Simulation summary

formula	space group	system	lab value	functional	remark	result
RbNa2Bi	Pmmn	-	-	PET-MAD-S 1.6 (machine-learned potential)	doubtful: it relaxed to a cell whose proportions differ from the given one's by over 8%	Hill shear modulus 6.85 GPa; polycrystalline Young's modulus (Hill) 17.02 GPa; Voigt-Reuss-Hill Poisson ratio ν_VRH 0.243; longitudinal wave velocity of the polycrystalline aggregate 2.314 km s⁻¹; transverse elastic wave velocity in the polycrystal 1.349 km s⁻¹; θD from elastic constants 133.1 K
rhombohedral intermetallic Ba₂Cu₃	No. 166	-	-	MACE-MPA-0 (machine-learned potential)	-	Hill shear modulus 13.15 GPa; polycrystalline Young's modulus (Hill) 33.79 GPa; second-order elastic constant C11 43.43 GPa; second-order elastic constant C12 19.90 GPa; second-order elastic constant C13 17.89 GPa; second-order elastic constant C33 38.17 GPa
tetragonal intermetallic Ni₃AgIn₅	No. 119	-	-	PET-OMat-S (machine-learned potential)	-	Hill shear modulus 27.78 GPa; polycrystalline Young's modulus (Hill) 74.35 GPa; second-order elastic constant C11 115.7 GPa; second-order elastic constant C12 58.95 GPa; second-order elastic constant C13 54.67 GPa; second-order elastic constant C33 120.4 GPa
hexagonal intermetallic SrIn	No. 194	-	-	PET-OMAD-S (machine-learned potential)	-	Hill shear modulus 12.07 GPa; polycrystalline Young's modulus (Hill) 30.28 GPa; relative total energy (R3̄m phase taken as zero) 62.66 meV atom⁻¹; Voigt-Reuss-Hill Poisson ratio ν_VRH 0.255; longitudinal wave velocity of the polycrystalline aggregate 2.942 km s⁻¹; transverse elastic wave velocity in the polycrystal 1.687 km s⁻¹
orthorhombic potassium cesium iodide (KCs₃I₄)	No. 65	-	-	SevenNet-0 (machine-learned potential)	-	Hill shear modulus 2.65 GPa; polycrystalline Young's modulus (Hill) 7.30 GPa; Voigt-Reuss-Hill Poisson ratio ν_VRH 0.379; longitudinal wave velocity of the polycrystalline aggregate 1.976 km s⁻¹; transverse elastic wave velocity in the polycrystal 0.873 km s⁻¹; θD from elastic constants 76.46 K
tetragonal intermetallic Ta₃Fe₂Au	No. 123	-	-	PET-OMat-S (machine-learned potential)	-	Hill shear modulus 65.88 GPa; polycrystalline Young's modulus (Hill) 178.6 GPa; second-order elastic constant C11 292.8 GPa; second-order elastic constant C12 164.2 GPa; second-order elastic constant C13 159.4 GPa; second-order elastic constant C33 300.6 GPa
BaCaCu4O6	P21/m	-	-	DFT-r2SCAN	-	Hill shear modulus 24.59 GPa; polycrystalline Young's modulus (Hill) 64.59 GPa; Voigt-Reuss-Hill Poisson ratio ν_VRH 0.313; longitudinal wave velocity of the polycrystalline aggregate 4.173 km s⁻¹; transverse elastic wave velocity in the polycrystal 2.177 km s⁻¹
rhombohedral Zn₇STe₆	No. 166	-	-	PET-OMAD-S (machine-learned potential)	-	Hill shear modulus 25.78 GPa; polycrystalline Young's modulus (Hill) 68.16 GPa; second-order elastic constant C11 92.40 GPa; second-order elastic constant C12 47.59 GPa; second-order elastic constant C13 50.13 GPa; second-order elastic constant C33 93.21 GPa
monoclinic RbKGe₂H₆	No. 6	-	-	DFT-r2SCAN	-	Hill shear modulus 7.47 GPa; polycrystalline Young's modulus (Hill) 18.65 GPa; Voigt-Reuss-Hill Poisson ratio ν_VRH 0.247; longitudinal wave velocity of the polycrystalline aggregate 2.950 km s⁻¹; transverse elastic wave velocity in the polycrystal 1.708 km s⁻¹
rocksalt AgCl	No. 225	-	shear modulus = 7.1 GPa, Young's modulus = 20 GPa, C11 = 60 GPa (single crystal, 298 K), C12 = 36.11 GPa (NaCl type, single crystal, 300 K), C44 = 6.892 GPa (single crystal, 20 K, ultrasonic)	DFT-r2SCAN	-	Hill shear modulus 8.11 GPa; polycrystalline Young's modulus (Hill) 23.11 GPa; second-order elastic constant C11 70.32 GPa; second-order elastic constant C12 41.13 GPa; second-order elastic constant C44 5.36 GPa
monoclinic Mg₃ZnSeS₂Te	No. 5	-	-	PET-OMat-S (machine-learned potential)	-	Hill shear modulus 18.54 GPa; polycrystalline Young's modulus (Hill) 49.29 GPa; ω_max(Γ) of the simulation cell 351.6 cm⁻¹; energy measured from that of the Pmm2 ordering with an unlike-pair fraction of 57% -2.315 meV atom⁻¹; Voigt-Reuss-Hill Poisson ratio ν_VRH 0.330; longitudinal wave velocity of the polycrystalline aggregate 4.698 km s⁻¹
tetragonal intermetallic MnCo₂Tl₃	No. 123	-	-	MACE-MPA-0 (machine-learned potential)	-	Hill shear modulus 19.32 GPa; polycrystalline Young's modulus (Hill) 53.86 GPa; second-order elastic constant C11 100.5 GPa; second-order elastic constant C12 75.77 GPa; second-order elastic constant C13 78.16 GPa; second-order elastic constant C33 95.19 GPa
monoclinic Li₃TaNb₂Co₃Al₃	No. 9	-	-	SevenNet-0 (machine-learned potential)	-	Hill shear modulus 27.28 GPa; polycrystalline Young's modulus (Hill) 76.80 GPa; ω_max(Γ) of the simulation cell 566.8 cm⁻¹; energy measured from that of the Imm2 ordering with an unlike-pair fraction of 100% 40.30 meV atom⁻¹; Voigt-Reuss-Hill Poisson ratio ν_VRH 0.407; longitudinal wave velocity of the polycrystalline aggregate 5.166 km s⁻¹
orthorhombic intermetallic MnRuCo₃Ni₃	No. 38	-	-	PET-OMat-S (machine-learned potential)	-	Hill shear modulus 86.40 GPa; polycrystalline Young's modulus (Hill) 219.7 GPa; Voigt-Reuss-Hill Poisson ratio ν_VRH 0.272; longitudinal wave velocity of the polycrystalline aggregate 5.469 km s⁻¹; transverse elastic wave velocity in the polycrystal 3.063 km s⁻¹; θD from elastic constants 450.1 K
monoclinic intermetallic Ca₂ZnSn₂	No. 12	-	-	SevenNet-l3i5 (machine-learned potential)	-	Hill shear modulus 14.25 GPa; polycrystalline Young's modulus (Hill) 38.25 GPa; Voigt-Reuss-Hill Poisson ratio ν_VRH 0.342; longitudinal wave velocity of the polycrystalline aggregate 3.541 km s⁻¹; transverse elastic wave velocity in the polycrystal 1.737 km s⁻¹; θD from elastic constants 193.8 K
CaPd2SiP	I4mm	-	-	PET-OMat-S (machine-learned potential)	-	Hill shear modulus 39.26 GPa; polycrystalline Young's modulus (Hill) 105.0 GPa; second-order elastic constant C11 163.0 GPa; second-order elastic constant C12 58.62 GPa; second-order elastic constant C13 88.20 GPa; second-order elastic constant C33 174.8 GPa
TiMnAu6	P4/mmm	-	-	MACE-MPA-0 (machine-learned potential)	-	Hill shear modulus 23.75 GPa; polycrystalline Young's modulus (Hill) 67.06 GPa; second-order elastic constant C11 147.1 GPa; second-order elastic constant C12 109.1 GPa; second-order elastic constant C13 120.8 GPa; second-order elastic constant C33 145.0 GPa
orthorhombic gallium niobium oxide (GaNbO₄)	No. 30	-	-	PET-OMat-S (machine-learned potential)	-	Hill shear modulus 60.92 GPa; polycrystalline Young's modulus (Hill) 163.4 GPa; Voigt-Reuss-Hill Poisson ratio ν_VRH 0.341; longitudinal wave velocity of the polycrystalline aggregate 6.701 km s⁻¹; transverse elastic wave velocity in the polycrystal 3.292 km s⁻¹; θD from elastic constants 492.6 K
hexagonal manganese carbide (Mn₂C)	No. 194	same cell size and shape as Mn₂N	-	PET-OMat-S (machine-learned potential)	-	Hill shear modulus 213.1 GPa; polycrystalline Young's modulus (Hill) 512.5 GPa; second-order elastic constant C11 560.8 GPa; second-order elastic constant C12 157.2 GPa; second-order elastic constant C13 123.9 GPa; second-order elastic constant C33 652.6 GPa
tetragonal intermetallic Hf₄Ru₅Zn	No. 123	-	-	PET-MAD-S 1.6 (machine-learned potential)	-	Hill shear modulus 90.92 GPa; polycrystalline Young's modulus (Hill) 229.9 GPa; second-order elastic constant C11 322.5 GPa; second-order elastic constant C12 85.01 GPa; second-order elastic constant C13 76.58 GPa; second-order elastic constant C33 340.2 GPa
VN	I41md	-	VN (Fm-3m): shear modulus = 159 GPa (isotropic average); VN (cubic, Fm-3m): Young's modulus = 380 GPa (298 K)	DFT-r2SCAN	-	Hill shear modulus 288.5 GPa; polycrystalline Young's modulus (Hill) 681.6 GPa; second-order elastic constant C11 831.5 GPa; second-order elastic constant C12 139.7 GPa; second-order elastic constant C13 144.2 GPa; second-order elastic constant C33 696.7 GPa
orthorhombic Be₂HgSSe₂	No. 36	-	-	DFT-PBEsol	-	Hill shear modulus 37.24 GPa; polycrystalline Young's modulus (Hill) 95.43 GPa; Voigt-Reuss-Hill Poisson ratio ν_VRH 0.281; longitudinal wave velocity of the polycrystalline aggregate 4.544 km s⁻¹; transverse elastic wave velocity in the polycrystal 2.507 km s⁻¹
BaZnSi	P63/mmc	-	-	MACE-MPA-0 (machine-learned potential)	-	Hill shear modulus 28.00 GPa; polycrystalline Young's modulus (Hill) 69.17 GPa; second-order elastic constant C11 88.94 GPa; second-order elastic constant C12 25.54 GPa; second-order elastic constant C13 24.32 GPa; second-order elastic constant C33 68.37 GPa
HgGaSbSe	R3m	-	-	DFT-PBEsol	-	Hill shear modulus 22.93 GPa; polycrystalline Young's modulus (Hill) 59.75 GPa; second-order elastic constant C11 82.73 GPa; second-order elastic constant C12 32.73 GPa; second-order elastic constant C13 31.33 GPa; second-order elastic constant C33 100.4 GPa